We ran DFT-HSE06 on a two-dimensional crystal of HfZrSnSe6 and found that its calculated smallest direct gap is 1.266 eV.
When a two-dimensional crystal of ScSbSeTe2 is calculated with DFT (LDA), the calculated smallest direct gap is 0.815 eV.
When ZnGa2GeO6 (I4/m) is calculated with HSE06@PBE (remark: doubtful: the gap is so narrow that the bands may be crossed or inverted), the calculated smallest direct gap is 0.160 eV.
When rhombohedral LaAlO3 (R-3c) (+3% [0001] uniaxial strain, lateral dimensions fixed) is calculated with vdW-DF, the calculated smallest direct gap is 3.959 eV. Experimentally, unstrained LaAlO3 (perovskite, R-3c) has a band gap of 5.6 eV.
When NaZn2Ta3O10 (P4/mmm) is calculated with BLYP, the calculated smallest direct gap is 0.615 eV.
We ran DFT-PBE on SiC (P3m1) (-0.75% biaxial strain in the (0001) plane) and found that its calculated smallest direct gap is 2.854 eV. Measurements on unstrained SiC (cubic, F-43m) find a smallest direct gap of 6.0 eV (300 K).
When K3Cd2Cl7 (I4/mmm) is calculated with DFT-r2SCAN, the calculated smallest direct gap is 3.476 eV.
When BiNbO4 (Cmmm) is calculated with HSE06@PBE, the calculated smallest direct gap is 2.770 eV. Experimentally, BiNbO4 (P-1) has a band gap of 3.36 eV (powder, diffuse reflectance).
We ran DFT-PBEsol on wurtzite CdSe (P63mc) and found that its calculated smallest direct gap is 0.621 eV. As measured, it has a band gap of 1.75 eV (hexagonal).
When a sheet of In2SeS is calculated with WC, the calculated smallest direct gap is 1.871 eV.
When SbS2 (C2/c) is calculated with HSE06@PBE, the calculated smallest direct gap is 1.235 eV.
We ran DFT (LDA) on Cd3ZnSe2Te2 (Cm) (-2% uniaxial strain along [001]) and found that its calculated smallest direct gap is 0.477 eV.